Computed values

DFT-PBEsol gives NbMnB4 [Pmmm, No. 47] (uniaxial strain ∥ [010]: +3%) a lattice constant a of 3.033 Å, a lattice constant b of 3.259 Å, a lattice constant c of 5.180 Å, a density of 6.197 g/cm³, a mean distance to the nearest neighbour of 1.927 Å and a shortest distance from Mn to its first shell of neighbours of 2.347 Å. DFT-PBE predicts that CsYCdSe3 [Cmcm, No. 63] (+1% isotropic strain within the (010) plane) has a lattice constant a of 4.345 Å, a lattice constant b of 16.26 Å, a lattice constant c of 11.32 Å, a density of 4.743 g/cm³, a mean distance to the nearest neighbour of 2.870 Å and a shortest distance from Cd to its first shell of neighbours of 2.629 Å. In experiments on CsYCdSe3 (Cmcm), a = 4.239, b = 15.819, c = 11.064 Å (153 K, diffraction, on the paper's own axes). In experiments on unstrained CsYCdSe3 (orthorhombic, Cmcm), the density is 5.114 g/cm³ (153 K, calculated from X-ray cell). DFT-PBE predicts that hafnium disulphide [Fd-3m, No. 227] (+1% isotropic strain within the (111) plane) has a lattice constant a of 10.43 Å, a density of 5.675 g/cm³, a mean distance to the nearest neighbour of 2.558 Å, a shortest distance from S to its first shell of neighbours of 2.556 Å, a longest distance from S to its first shell of neighbours of 2.565 Å and a strain normal to the (111) plane of -0.395 %. In the lab, unstrained HfS2 (P-3m1) shows a density of 6.03 g/cm³. DFT-PBEsol gives CaMn4O8 [R-3m, No. 166] (+0.5% isotropic strain within the (0001) plane) a lattice constant a of 5.638 Å, a lattice constant c of 16.59 Å, a density of 4.229 g/cm³, a mean distance to the nearest neighbour of 1.948 Å, a shortest distance from O to its first shell of neighbours of 1.899 Å and a longest distance from O to its first shell of neighbours of 1.938 Å. DFT-PBEsol gives PtNiGeSi [Pm, No. 6] (+3% isotropic strain within the (100) plane) a lattice constant a of 5.279 Å, a lattice constant b of 3.598 Å, a lattice constant c of 6.091 Å, a density of 10.18 g/cm³, a mean distance to the nearest neighbour of 2.372 Å and a shortest distance from Ge to its first shell of neighbours of 2.403 Å. DFT-PBE predicts that BC2N [Pmm2, No. 25] (-0.75% isotropic strain within the (100) plane) has a lattice constant a of 2.541 Å, a lattice constant b of 2.547 Å, a lattice constant c of 3.617 Å, a density of 3.464 g/cm³, a mean distance to the nearest neighbour of 1.548 Å and a shortest distance from C to its first shell of neighbours of 1.527 Å. DFT-PBE predicts that SiGe [Cm] (+2% biaxial strain in the (001) plane) has a lattice constant a of 17.63 Å, a lattice constant b of 4.051 Å, a lattice constant c of 7.883 Å, a density of 3.666 g/cm³, a mean distance to the nearest neighbour of 2.428 Å and a shortest distance from Si to its first shell of neighbours of 2.394 Å. DFT-PBEsol predicts that lead zirconium oxide [P4mm, No. 99] has a lattice constant a of 4.115 Å, a lattice constant c of 4.253 Å, a density of 7.989 g/cm³, a mean distance to the nearest neighbour of 2.132 Å and a shortest distance from Pb to another atom of 2.552 Å. Experimentally, PbZrO3 (Pbam) has a density of 8.3 g/cm³. DFT (LDA) gives SnSi11 [R3, No. 146] (+4.5% isotropic strain within the (0001) plane) a lattice constant a of 6.988 Å, a lattice constant c of 18.89 Å, a density of 2.667 g/cm³, a mean distance to the nearest neighbour of 2.392 Å, a shortest distance from Sn to its first shell of neighbours of 2.548 Å and a longest distance from Sn to its first shell of neighbours of 2.604 Å. DFT-PBE predicts that SbB3P4 [R3m, No. 160] (P = 3 GPa) has a lattice constant a of 3.168 Å, a lattice constant c of 39.76 Å, a density of 4.009 g/cm³, a mean distance to the nearest neighbour of 2.023 Å and a mean distance from the Sb site to its first shell of neighbours of 2.612 Å. DFT-PBE gives A15 trichromium silicide (P = 4 GPa) a lattice constant a of 4.495 Å, a density of 6.733 g/cm³, a mean distance to the nearest neighbour of 2.314 Å, a shortest distance from Si to its first shell of neighbours of 2.513 Å, a longest distance from Si to its first shell of neighbours of 2.513 Å and a change in volume of -1.577 %. In the lab, Cr3Si (cubic, Pm-3n) at ambient pressure shows a = 4.558 Å and a density of 6.4 g/cm³ (298 K). DFT-PBE gives La3Ti2N3O4 [I-4m2, No. 119] (uniaxial strain ∥ [110]: +1%) a lattice constant a of 3.962 Å, a lattice constant c of 20.71 Å, a density of 6.318 g/cm³, a mean distance to the nearest neighbour of 2.154 Å, a shortest distance from Ti to its first shell of neighbours of 1.928 Å and a longest distance from Ti to its first shell of neighbours of 1.997 Å. DFT-PBE predicts that ErFe10Si2 [Immm] has a lattice constant a of 4.733 Å, a lattice constant b of 8.268 Å and a lattice constant c of 8.321 Å. DFT (r2SCAN) gives Cd4ZnHgTe6 [Pm, No. 6] (uniaxial strain ∥ [010]: +1.5%) a lattice constant a of 7.895 Å, a lattice constant b of 4.650 Å, a lattice constant c of 11.21 Å, a density of 5.979 g/cm³, a mean distance to the nearest neighbour of 2.779 Å and a shortest distance from Te to its first shell of neighbours of 2.659 Å. DFT-PBE gives a nanosheet of VHfS2Se2 (remark: doubtful) a lattice constant a of 3.503 Å and a longest distance from V to its first shell of neighbours of 2.567 Å. DFT-PBEsol gives Ba2ZnO3 [C2/c, No. 15] a lattice constant a of 5.812 Å, a lattice constant b of 11.29 Å, a lattice constant c of 12.46 Å, a density of 6.316 g/cm³, a mean distance to the nearest neighbour of 2.197 Å and a β of the conventional cell of 93.50 °. In experiments on it, a = 5.833, b = 11.376, c = 12.585 Å (cell quoted from Z. Anorg. Allg. Chem. 612, on the paper's own axes). DFT-PBEsol predicts that B27 titanium monosilicide has a lattice constant a of 6.459 Å, a lattice constant b of 3.624 Å, a lattice constant c of 4.967 Å, a density of 4.339 g/cm³ and a mean distance to the nearest neighbour of 2.469 Å. In experiments on TiSi (Pnma), a = 6.55, b = 3.64, c = 4.99 Å (published cell of synthetic TiSi, on the paper's own axes) and the density is 4.34 g/cm³ (orthorhombic, printed as specific gravity). rev-vdW-DF2 gives AlBN2 [Pmm2, No. 25] a lattice constant a of 5.595 Å, a lattice constant b of 5.720 Å, a lattice constant c of 4.931 Å, a density of 2.770 g/cm³ and a mean distance to the nearest neighbour of 1.572 Å. DFT-PBEsol predicts that Ta2NbN3 [P-62m, No. 189] has a lattice constant a of 5.183 Å, a lattice constant c of 2.890 Å, a density of 12.27 g/cm³, a mean distance to the nearest neighbour of 2.082 Å, a shortest distance from Ta to its first shell of neighbours of 2.150 Å and a longest distance from Ta to its first shell of neighbours of 2.150 Å. DFT-PBE gives ordered Ta0.5Nb0.5As0.5P0.5 [Imm2, No. 44] (P = 10 GPa) a lattice constant a of 3.340 Å, a lattice constant b of 3.377 Å, a lattice constant c of 11.35 Å, a density of 9.855 g/cm³, a mean distance to the nearest neighbour of 2.524 Å and a shortest distance from P to its first shell of neighbours of 2.495 Å. DFT-PBEsol predicts that Li2TaNbO6 [R3] (+3.6% uniaxial strain along [0001]) has a lattice constant a of 5.085 Å, a lattice constant c of 14.29 Å, a density of 5.976 g/cm³, a mean distance to the nearest neighbour of 1.928 Å, a shortest distance from Ta to its first shell of neighbours of 1.903 Å and a longest distance from Ta to its first shell of neighbours of 2.108 Å. DFT (r2SCAN) gives body-centered cubic molybdenum a lattice constant a of 3.155 Å, a density of 10.15 g/cm³ and a mean distance to the nearest neighbour of 2.732 Å. When Mo (Im-3m) is measured, a = 3.15 Å and the density is 10.22 g/cm³ (at STP). DFT-PBEsol predicts that cadmium niobate [Fd-3m, No. 227] has a lattice constant a of 10.37 Å, a density of 6.226 g/cm³ and a mean distance to the nearest neighbour of 2.041 Å. When it is measured, a = 10.372 Å (cubic, 298 K) and the density is 6.2 g/cm³ (cubic). DFT-PBEsol predicts that Fe9PtPd2 [P4/mmm, No. 123] has a lattice constant a of 3.682 Å, a lattice constant c of 11.05 Å, a density of 10.09 g/cm³ and a mean distance to the nearest neighbour of 2.599 Å.